Computed values

r2SCAN meta-GGA predicts that the (103) surface of Pd3PtAl4 [I4/mmm] has a workfunction of 4.35 eV. vdW-DF-cx gives In5SnTe6 [P-3m1] a net spin moment of 0.00 Bohr magnetons per atom. r2SCANh predicts that AgMgF5 [C2/c] has a ΔHf of -2.29 eV atom⁻¹. r2SCAN meta-GGA gives the (0001) surface of Ir2Si3 [P63/mmc] a workfunction of 4.67 eV. rev-vdW-DF2 predicts that PdPtSe2 [R3m] has an atomic volume of 19.7 Å^3/atom. DFT (PBEsol) predicts that Hf2ZnSi2As2 [P-4m2] has an atomic volume of 17.6 Å^3/atom. r2SCAN+U predicts that Sr4CrTiV2O12 [Cmmm] has a maximum magnetic moment on an individual atom of 2.27 μB, a magnetisation μ0M of 0.00 T and a min(E_non-FM) − EFM of -39.6 meV per magnetic atom. r2SCAN+rVV10 predicts that GaAlSe3 [Cm] has an atomic volume of 24.7 Å^3/atom. r2SCAN meta-GGA gives V11RuSi4 [I-42m] a bulk modulus B of 218 GPa. r2SCAN+rVV10 predicts that In2Ge2O6F [Fd-3m] has a ΔHf of -1.76 eV atom⁻¹. r2SCAN meta-GGA predicts that potassium fluoride [P63/mmc] has an atomic volume of 18.7 Å^3/atom. Measurements on KF (Fm-3m) find a volume of 19.11 Å³/atom (diffraction). HSE06 hybrid DFT predicts that Li2BaGeS4 [I-42m] has a calculated minimum direct band gap of 3.25 eV. Experiment gives it a band gap of 3.66 eV (tetragonal).